1. TlBe2PuF8 [No. 148]: r2SCAN net magnetic moment μ 0.42 μ_B/atom
2. Eu3InO [No. 221]: r²SCAN+rVV10 net magnetic moment μ 4.27 μ_B/atom
3. Ra2FeTaO6 [Fm-3m]: r²SCAN+U net magnetic moment μ 0.00 μ_B/atom
4. Cs3Ce2US6 [C2/m]: r²SCAN+rVV10 net magnetic moment μ 0.42 μ_B/atom
5. HfFeIrSn [No. 216]: r2SCAN net magnetic moment μ 0.00 μ_B/atom
6. C8H7CuF3N4O4S [No. 9]: r²SCAN+rVV10 net magnetic moment μ 0.00 μ_B/atom
7. C12H12Br6N6Re [No. 2]: r²SCAN+rVV10 net magnetic moment μ 0.00 μ_B/atom
8. Ba2ZnNbO6 [No. 225]: r2SCAN net magnetic moment μ 0.10 μ_B/atom
9. CrPd4Au2 [No. 1]: r2SCAN net magnetic moment μ 0.00 μ_B/atom
10. Ti3NiRu2 [No. 123]: r2SCAN net magnetic moment μ 0.00 μ_B/atom
11. CaMo(PO4)2 [No. 12]: r²SCAN+U net magnetic moment μ 0.00 μ_B/atom
12. V4NiPt5 [P4/mmm]: r2SCAN net magnetic moment μ 0.08 μ_B/atom
13. Li2CrO3 [No. 15]: r²SCAN+U net magnetic moment μ 0.00 μ_B/atom
14. MnGaGe [No. 139]: r2SCAN net magnetic moment μ 1.02 μ_B/atom; vs experiment: MnGaGe (P4/nmm): saturation moment per atom 0.5533 μB (4.2 K, saturation magnetization)
15. Ba2MnSbSe5 [No. 36]: r²SCAN+rVV10 net magnetic moment μ 0.44 μ_B/atom
16. C22H36CoN6O12 [No. 2]: r²SCAN+rVV10 net magnetic moment μ 0.04 μ_B/atom
17. Sc2Fe [No. 139]: r2SCAN net magnetic moment μ 0.00 μ_B/atom
18. Co(BF4)F [No. 15]: r²SCAN+U net magnetic moment μ 0.00 μ_B/atom
19. MgNb3Co8 [P3m1]: r2SCAN net magnetic moment μ 1.13 μ_B/atom
20. Rb2KUCl8 [No. 10]: r²SCAN+U net magnetic moment μ 0.08 μ_B/atom
21. NiRhCuSn [No. 216]: r2SCAN net magnetic moment μ 0.04 μ_B/atom
22. NbCo5Ga4 [No. 123]: r2SCAN net magnetic moment μ 0.00 μ_B/atom
23. Fe14CoZn [Cmmm]: r2SCAN net magnetic moment μ 2.40 μ_B/atom
24. La6GaSb2 [P-62m]: r²SCAN+rVV10 net magnetic moment μ 0.70 μ_B/atom